Simulation summary

| Compound | Space group | Functional | Remark | Highest spin magnetic moment among all atomic sites [Bohr magnetons] | expt. |
|---|---|---|---|---|---|
| Ba2MnWO6 | I4/mmm | HSE06 | not the ground state | 4.432 | Ba2MnWO6 (cubic double perovskite, Fm-3m): ordered moment = 4.5 μB (for Mn, 2 K, neutron powder diffraction) |